We ran PBE on rhombohedral potassium hexafluoroarsenate (-1.5% uniaxial strain along [11-20]) (remark: without LO-TO splitting) and found that its highest Γ-point phonon frequency is 642 cm^-1. As measured, unstrained KAsF6 (R-3) has a highest zone-centre phonon of 703 cm⁻¹ (powder, infrared absorption).
We ran PW91 on GaBP2 (P3m1) (+2% biaxial strain in the (0001) plane, other dimensions held) (remark: without LO-TO splitting) and found that its highest Γ-point phonon frequency is 683 cm^-1.
We ran PBEsol on AlInP2 (P-4m2) (-1% biaxial strain in the (001) plane) and found that its static ε_r is 12.
When Mo2SSe2Te (P3m1) (+0.5% biaxial strain in the (0001) plane) is calculated with LDA, the effective mass of electrons is 0.67 m_0.
We ran PBEsol on GaInNSb (P3m1) (+3% biaxial strain in the (0001) plane) and found that its strain perpendicular to the (0001) plane is -1.798 %.
When CaMnPb2 (I4/mmm) is calculated with PET-OMat-S (machine-learned potential) (remark: not the ground state), the VRH shear modulus G is 8.11 GPa, the E_Hill is 22.47 GPa, the elastic modulus C11 is 65.23 GPa, the elastic modulus C12 is 29.64 GPa, the elastic modulus C13 is 19.86 GPa and the elastic modulus C33 is 38.43 GPa.
When MgZnF4 (Cmmm) (-0.8% uniaxial strain along [010]) is calculated with PET-MAD-S 1.6 (machine-learned potential), the E_strain is 0.420 meV/atom and the σ (uniaxial, tension positive) is -1.501 GPa.
When SnGe2SiO8 (C2/m) (+1% uniaxial strain along [001]) is calculated with MACE-MPA-0 (machine-learned potential), the E_strain is 0.637 meV/atom and the σ (uniaxial, tension positive) is 2.061 GPa.
When TaW2Nb (P4mm) is calculated with PBEsol, the E_f is -0.1 eV per atom.
When CdGeSb2Se5 (P3m1) (+1% biaxial strain in the (0001) plane, other dimensions held) is calculated with rev-vdW-DF2, the E_strain is 1.610 meV/atom and the average in-plane stress (σ_xx + σ_yy)/2 (tensile > 0) is 1.175 GPa.
We ran AM05 on diniobium carbide (P-3m1) and found that its density of electronic states g(E) within roughly 0.2 eV on either side of the Fermi level is 0.468 states/eV per atom and its mean carrier speed at the Fermi energy is 2.971 10⁵ m/s.
When titanium dioxide (P3221) is calculated with PBEsol, the V/N is 20 Å³/atom. Experiment gives TiO2 (P42/mnm) a volume of 10.41 Å³/atom (diffraction).
When Ta2PbBa3O9 (P63/mmc) is calculated with PBEsol, the hole conductivity effective mass (directional harmonic mean) is 0.882 m_0.
We ran r²SCAN on a 2D form of Ge2S3Se and found that its average nearest-neighbor distance ⟨d_NN⟩ is 2.427 Å, its vertical height h between the lowest and highest atoms is 2.899 Å, its lattice parameter a is 3.466 Å, its lattice parameter b is 5.993 Å and its ⟨d_NN⟩ (Ge site, 6-fold coordination) is 2.445 Å.
We ran PBE on AuZr2 (I4/mmm) and found that its density of electronic states g(E) within roughly 0.2 eV on either side of the Fermi level is 0.534 states/eV per atom and its mean carrier speed at the Fermi energy is 4.193 10⁵ m/s.
We ran LAK on Zr2WMoN4 (Cm) (remark: doubtful: it includes the strain energy of another functional's geometry) and found that its E_f is -0.9 eV per atom.
We ran PBEsol on GaInNAs (P3m1) (+1.2% uniaxial strain along [11-20]) and found that its density of electronic states g(E) within roughly 0.2 eV on either side of the Fermi level is 0.123 states/eV per atom, its E_strain is 0.601 meV/atom and its σ (uniaxial, tension positive) is 0.946 GPa.
We ran PET-OMAD-S (machine-learned potential) on Al2PAs (P-4m2) (P-4m2 order with 67% unlike pairs) and found that its V/N is 22 Å³/atom.
We ran PBEsol on Al6TaNb (P4/mmm) (at 16 GPa) and found that its density of electronic states g(E) within roughly 0.2 eV on either side of the Fermi level is 0.135 states/eV per atom.
We ran PBEsol on MoCrC2 (P63/mmc) (-3% biaxial strain in the (0001) plane) and found that its lattice parameter a is 2.710 Å, its c-axis lattice parameter is 11.04 Å, its density is 8.136 g/cm³, its average nearest-neighbor distance ⟨d_NN⟩ is 2.048 Å, its minimum distance from Cr to its nearest neighbors is 2.009 Å and its longest Cr bond length in the first coordination shell is 2.009 Å.
We ran PBEsol on PdK2H4 (I4/mmm) and found that its V/N is 18 Å³/atom.
When 6H-silicon carbide (started as P63mc) is calculated with PW91 (remark: doubtful: it includes the strain energy of another functional's geometry), the ΔE (vs. Cm phase) is -629.2 meV/atom.
When SnSrS3 (R3m) is calculated with LDA, the hole conductivity effective mass (directional harmonic mean) is 1.265 m_0.
We ran PBEsol on AlSc2N3 (P-3m1) and found that its lowest Γ-point phonon frequency excluding acoustic modes (imaginary reported as negative) is 185.8 cm^-1.